CdAgCaSi2 (I-4m2, tetragonal) / r2SCAN meta-GGA / D_calc: 5.232 g/cc / average distance from each atom to its closest neighbor: 2.633 Å / cell length a: 4.294 Å / length of lattice vector c: 10.90 Å / ⟨d⟩ from the Cd site to its 4 NNs: 2.664 Å
In2Pd3Ni (P-3m1, trigonal) / r2SCAN meta-GGA / D_calc: 10.59 g/cc / average distance from each atom to its closest neighbor: 2.678 Å / cell length a: 4.477 Å / length of lattice vector c: 5.490 Å / ⟨d⟩ from the Pd site to its 14 NNs: 2.935 Å
TiCrRu6 (P4/mmm) / r2SCAN meta-GGA / D_calc: 10.79 g/cc / average distance from each atom to its closest neighbor: 2.612 Å / cell length a: 5.370 Å / length of lattice vector c: 3.769 Å / Ru–neighbour distance averaged over the 12 closest atoms: 2.679 Å
AlMn3 (Fm-3m, cubic) / r2SCAN meta-GGA (remark: not the ground state; doubtful) / D_calc: 6.046 g/cc / average distance from each atom to its closest neighbor: 2.577 Å / cell length a: 5.950 Å / ⟨d⟩ from the Mn site to its 8 NNs: 2.577 Å; vs measured: AlMn3 (Fm-3m): a = 5.79 Å (film, 50 nm, X-ray diffraction)